Ca$_4$P$_2$IBr [P2/m, #10]
functional: PET-MAD-S 1.6 (machine-learned potential)
lowest Γ-point phonon frequency excluding acoustic modes (imaginary reported as negative): 57.05 cm⁻¹

Y$_3$PS$_2$ [P-3m1, #164]
functional: vdW-DF3-opt2
average DOS within approximately ±0.2 eV of the Fermi level: 0.371 states/eV per atom

Ti$_2$AlN MAX phase, biaxially strained by +1% in the (0001) plane
functional: MS-B86bl
average DOS within approximately ±0.2 eV of the Fermi level: 0.448 states/eV per atom
E$_{strained}$ − E$_{unstrained}$: 2.572 meV per atom
average in-plane normal stress (+ tensile, − compressive): 3.191 GPa

TiAuGa [F-43m, #216]
functional: MS2
hole eff. mass (directional harmonic avg.): 1.239 m_0

Ni$_3$In$_2$Au [P6/mmm, #191]
functional: DFT-PBEsol
mean atomic volume: 16.3 Å^3/atom

InAu$_2$Sb [Pm, #6], uniaxially strained by -1.5% along [010]
functional: HSEsol+SOC
remark: doubtful: it relaxed to a cell whose proportions differ from the given one's by over 8%
theoretical bandgap: 0.00 eV

AlSiCN [P3m1, #156], biaxially strained by -2.4% in the (0001) plane
functional: DFT (LDA)
lowest Γ-point phonon frequency excluding acoustic modes (imaginary reported as negative): 241.2 cm⁻¹
ε$_∞$ (isotropic average): 5.683
polarization-averaged long-wavelength refractive index: 2.384
signed birefringence (n$_ε$ − n$_ω$): 0.030

Cs3La2ScS6 [Cm]
functional: PET-MAD-S 1.6+D3(BJ) (machine-learned potential)
B$_0$: 42 GPa

BaSrGaGe [Amm2, #38]
functional: DFT-PBEsol
mean atomic volume: 31.2 Å^3/atom

CoZnSi [P21/m], on the lattice of CoAlSi
functional: DFT-r2SCAN
average DOS within approximately ±0.2 eV of the Fermi level: 0.409 states/eV per atom

TaWSe2Te2 [P3m1]
functional: r2SCAN+rVV10
mean atomic volume: 24.0 Å^3/atom

InAuZrCl$_6$ [P3m1, #156]
functional: SevenNet-l3i5 (machine-learned potential)
remark: doubtful: it relaxed to a cell whose proportions differ from the given one's by over 8%
mean atomic volume: 39.2 Å^3/atom

beta-WB, uniaxially strained by -0.5% along [001]
functional: DFT-PBEsol
mean atomic volume: 10.2 Å^3/atom
experiment: unstrained WB (I41/amd): volume 10.27 Å³/atom (diffraction)

MgCd$_4$Se$_2$Te$_3$ [R3m, #160], at a pressure of 6 GPa
functional: DFT (LDA)
theoretical direct gap E$_g$,dir: 0.409 eV

SrCa$_3$Zn$_2$ [P4mm, #99]
functional: DFT-PBEsol
average DOS within approximately ±0.2 eV of the Fermi level: 0.779 states/eV per atom
Hill-averaged shear modulus G$_H$: 16.02 GPa
E$_{Hill}$: 39.52 GPa
C11: 50.21 GPa
C12: 10.07 GPa
C13: 16.88 GPa

Y3CuZrS7 [P63mc]
functional: DFT-HSE06
crystal density: 4.173 g cm⁻³
average nearest-neighbor distance ⟨d$_{NN}$⟩: 2.438 Å
lattice constant a: 9.511 Å
length of lattice vector c: 6.562 Å
average Zr-site bond length (4 nearest neighbors): 2.419 Å